Calculations on the rubidium scandium zinc chloride RbScZnCl6 (P312) with r2SCAN+rVV10 (remark: doubtful) yield a directionally averaged hole effective mass (harmonic mean) of 4.076 m_e. With HSE06, we obtain for Zr8HfTiGa2 (I4/mmm) a formation enthalpy of -0.13 eV per atom. Calculations on CuInSe2 (P-4m2) with r²SCAN yield a K0 of 61 GPa. Experimentally, CuInSe2 (I-42d) has a bulk modulus of 75 GPa. Calculations on the Ta-In compound Ta3In (P4/mmm) with HSE06 (remark: doubtful: it includes the strain energy of another functional's geometry) yield a formation enthalpy of -0.03 eV per atom. Calculations on the Hf-Pd-Cu compound Hf2PdCu2 (I4/mmm) with r²SCAN yield a formation enthalpy of -0.28 eV per atom. With SG4, we obtain for rhombohedral LaAlO3 (R-3c) (-4.5% biaxial strain in the (0001) plane) a volume per atom of 10.0 Å^3/atom. In the lab, unstrained LaAlO3 (R-3c) shows a volume of 11.05 Å³/atom (diffraction). Calculations on the cadmium zinc telluride Cd2Zn3Te5 (R3m) with LDA yield a conduction-band effective mass of 0.06 m_e. With rVV10, we obtain for the nickel gallium oxide NiGa2O4 (P-3m1) a lowest Γ-point phonon frequency excluding acoustic modes (imaginary reported as negative) of 75.12 cm⁻¹. With PET-MAD-S 1.6 (machine-learned potential), we obtain for CdZn3S3Se (R3m) (+4.5% shear strain between [0001] and [11-20]) an energy relative to the unstrained structure of 2.804 meV per atom and a shear stress component of 0.951 GPa. Calculations on Zr2Co2BiSb (P-4m2) (1 + 1 superlattice) with PBEsol+U (remark: doubtful) yield a conduction-band effective mass of 1.32 m_e. With r²SCAN, we obtain for the lutetium silver oxide LuAgO (P4/nmm) a volume per atom of 17.3 Å^3/atom. Calculations on K2TeBr4I2 (I4/m) (-1.5% biaxial strain in the (001) plane) with mTASK yield a calculated min. direct gap of 2.874 eV. With r²SCAN, we obtain for the Nb-Ag-Co-Ni compound NbAgCo3Ni (R3m) (+0.75% biaxial strain in the (0001) plane) a volume per atom of 12.9 Å^3/atom. With MS-B86bl, we obtain for Sn8GeSi (I-4) a mean density of states in a window of roughly ±0.2 eV centred on EF of 0.024 states/eV per atom. With r²SCAN, we obtain for Ga2SiS (I-42d) (+2% uniaxial strain along [100]) (remark: without LO-TO splitting) a highest Γ-point phonon frequency of 408 cm⁻¹. With r²SCAN, we obtain for Ta6PtSn (Pm-3) a formation enthalpy of -0.21 eV per atom. Calculations on In5As4Sb (R3m) with r²SCAN yield a ρ_calc of 5.543 g/cm^3, a mean nearest-neighbour (NN) spacing of 2.660 Å, a lattice parameter along the a axis of 4.385 Å, a c-axis lattice parameter of 53.73 Å and an average In-site bond length (4 nearest neighbors) of 2.687 Å. With MACE-MPA-0 (machine-learned potential), we obtain for the tungsten gallium carbide W2GaC (R3m) a K0 of 201 GPa. With r²SCAN, we obtain for TiNbCoSi2 (I-4m2) (at 2.5 GPa) a mean density of states in a window of roughly ±0.2 eV centred on EF of 0.645 states/eV per atom, an electron spin polarization in an energy window around EF of 23.54 % and a maximum site-projected spin moment of 1.527 Bohr magnetons. With HSE06, we obtain for AuTlI3Br (Cc) (remark: doubtful: it includes the strain energy of another functional's geometry) an AuTlBr4–AuTlI4 mixing energy (C2/m endmembers as reference) of -0.360 meV per atom. Calculations on the V-Mn-Os compound V4Mn5Os (Cmmm) with PBEsol yield a formation enthalpy of -0.19 eV per atom. Calculations on Be2SnSiAs4 (I-4) (+1.6% biaxial strain in the (110) plane, other dimensions held) with r2SCAN+rVV10 yield an energy relative to the unstrained structure of 6.078 meV per atom and an average of the two in-plane principal stresses (tension taken as positive) of 2.890 GPa. Calculations on the Ta-Ag-In compound TaAg2In (F-43m) with LDA yield a volume per atom of 17.4 Å^3/atom. Calculations on the silver indium gallium fluoride Ag2InGaF6 (C2/m) with r²SCAN yield a volume per atom of 13.8 Å^3/atom. Calculations on the yttrium scandium gallium oxide YSc2GaO (P4/mmm) with vdW-DF2 (remark: doubtful: it includes the strain energy of another functional's geometry) yield a formation enthalpy of -1.50 eV per atom. With PET-MAD-S 1.6 (machine-learned potential), we obtain for the Mg-Ga compound MgGa2 (C2/c) a formation enthalpy of -0.05 eV per atom. In experiments on MgGa2 (phase not stated), the formation enthalpy is -34.2 kJ/mol (referred to solid Mg and solid Ga). Calculations on Ca3Mn2O5 (Immm) with HSE06 yield a net spin moment of 0.68 μB/atom. Calculations on Ta4CuPtAl4 (Amm2) with HSE06 yield a mean density of states in a window of roughly ±0.2 eV centred on EF of 0.438 states/eV per atom, a G_VRH of 74.19 GPa, a VRH Young's modulus of 194.9 GPa, a νH of 0.314, a longitudinal wave speed cL in a polycrystal of 4.883 km s⁻¹ and a vt (polycrystal) of 2.543 km s⁻¹. With r²SCAN, we obtain for LaZn2Ge2 (C2/m) a formation enthalpy of -0.51 eV per atom. Calculations on the Hf-Zr-Co-Cd compound HfZrCo2Cd (C2) with HSE06 yield a mean density of states in a window of roughly ±0.4 eV centred on EF of 0.571 states/eV per atom. With SevenNet-0 (machine-learned potential), we obtain for the Hf-Cu-Rh-In compound HfCuRhIn (F-43m) a formation enthalpy of -0.49 eV per atom. With PBEsol+DMFT, we obtain for KNbO3 (R-3) a largest persistent d-electron local moment in the paramagnet of 0.036 Bohr magnetons and a maximum instantaneous local moment of a d shell of 1.359 Bohr magnetons.